Simulation summary

compound  space group  system  method  remark  computed bandgap [eV]  observed
calcium lanthanum thorium nitride (CaLa$_{2}$ThN$_{4}$)  #139  -  HSEsol  -  1.01  -
Sc2Cu2Sn  Cmmm  (110) surface, 3.9 Å film  HSE06 hybrid DFT  -  0.00  -
zirconium niobium titanium germanide (ZrNbTiGe$_{2}$)  #65  -  TPSS  -  0.00  -
SrCuTaS4  P21/m  (100) surface, 11.1 Å film  HSE06 hybrid DFT  -  0.50  -
SrPt2CuSi2  -  (10-10) film, about 11 Å thick (on the ordered crystal's own axes), with Pd for the outermost Pt  HSE06 hybrid DFT  -  0.00  -
intermetallic LaNiGa$_{3}$ (100)  #119  thickness t = 6.3 Å  HSE06 hybrid DFT  -  0.00  -
intermetallic PtNi$_{2}$Ga (100)  #119  thickness t = 7.5 Å  HSE06 hybrid DFT  -  0.00  -
InTe  R-3m  sheet, 2 layers  HSEsol  -  1.52  InTe (P63/mmc): band gap = 1.8 eV (film, 2 layers, scanning tunnelling spectroscopy)
intermetallic Ti$_{2}$TaNb$_{8}$ (100)  #12  thickness t = 11.6 Å  HSE06 hybrid DFT  -  0.00  -
Pt5NiGe3  Amm2  (010) surface, 11.5 Å film  HISS  -  0.00  -
Ta2Co3Sn  -  (10-10) film, about 13 Å thick (on the ordered crystal's own axes), with Fe for the outermost Co  DFT (PBEsol)  doubtful  0.00  -
scandium indium gallium nitride (ScIn$_{2}$GaN$_{4}$)  #8  (010) slab, thickness t = 8.0 Å  HISS  -  0.63  -